Formula & Space group & Theory & Calculated band gap [eV] & experiment \\
\hline
L-SbOF & Pnma & hybrid DFT (HSE06) & 4.54 & - \\
monoclinic Rb₂H₂TeSe & C2/m & DD-RSH-CAM with spin-orbit coupling & 4.17 & - \\
tetragonal K₂OSeCl₄ & P4mm & hybrid DFT (HSE06) & 3.63 & - \\
cubic Rb₂TlBiF₆ & Fm-3m & hybrid DFT (HSE06) & 3.80 & - \\
tetragonal SnBrF₃ & P4/nmm & hybrid DFT (HSE06) & 2.74 & - \\
monoclinic AgCuSnS₃ & Cc & hybrid DFT (HSE06) & 0.72 & - \\
Ni3Sb & Pmmn & DFT (r2SCAN) & 0.00 & - \\
orthorhombic stannous sulfide (SnS) & Ama2 & hybrid DFT (HSE06) & 0.69 & SnS (phase not stated): band gap = 1.11 eV (single crystal, 77 K, indirect, infrared transmission) \\
monoclinic KAsS₂ & Pc & hybrid DFT (HSE06) & 2.43 & - \\
rhombohedral trimagnesium diborate (Mg₃(BO₃)₂) & R-3c & DD-r2SCANH & 8.18 & - \\
trigonal SrMg₂Sb₂ & P-3m1 & DD-r2SCANH with spin-orbit coupling & 1.61 & - \\
tetragonal La₂RuN₄ & I4/mmm & DFT (r2SCAN) & 0.00 & - \\
K4ZnAs2 & R-3m & hybrid DFT (HSE06) & 1.43 & - \\
monoclinic AgTe₂ & C2/m & DFT (r2SCAN) & 0.00 & - \\
LiAs & P212121 & G0W0 with spin-orbit coupling & 1.46 & - \\
trigonal NaIrSeS & P3m1 & hybrid DFT (HSE06) & 2.00 & - \\
cubic Ca₃PbO₄ & Pm-3m & hybrid DFT (HSE06) & 1.59 & - \\
monoclinic Ti₂O₃(OH)₂·2H₂O & C2/m & hybrid DFT (HSE06) & 4.61 & - \\
tetragonal ZrCd & P4mm & DFT (r2SCAN) & 0.00 & - \\
hexagonal CaAuSb & P6₃mc & DFT (r2SCAN) & 0.00 & - \\
tetragonal CeInNSe₂ & P4/nmm & DFT (r2SCAN) & 0.65 & - \\
KSnF3 & R3c & hybrid DFT (HSE06) & 5.07 & - \\
LaBiWO6 & Pc & hybrid DFT (HSE06) & 3.20 & - \\
cubic LiIrZn₂ & Fm-3m & DFT (r2SCAN) & 0.00 & - \\
Cs3Au3Sb2 & R-3m & DD-r2SCANH with spin-orbit coupling & 1.91 & - \\
spinel CdGa2O4 & Fd-3m & evGW0 & 3.88 & band gap = 3.5 eV (powder, diffuse reflectance) \\
cubic LiBeSb & F-43m & hybrid DFT (HSE06) & 1.27 & - \\
monoclinic Sr(BrO₃)₂·H₂O & C2/c & hybrid DFT (HSE06) & 5.94 & - \\
hexagonal Ca₂CuAlSi₂ & P-6m2 & DFT (r2SCAN) & 0.00 & - \\
rhombohedral Li₂ZrTeO₆ & R3 & r2SCAN+rVV10 & 3.77 & band gap = 4.08 eV \\
tetragonal TlLu₂Te₆ & I4/mmm & vdW-DF-cx & 0.00 & - \\
Na2AuAs & Cmcm & DD-r2SCANH with spin-orbit coupling & 0.62 & - \\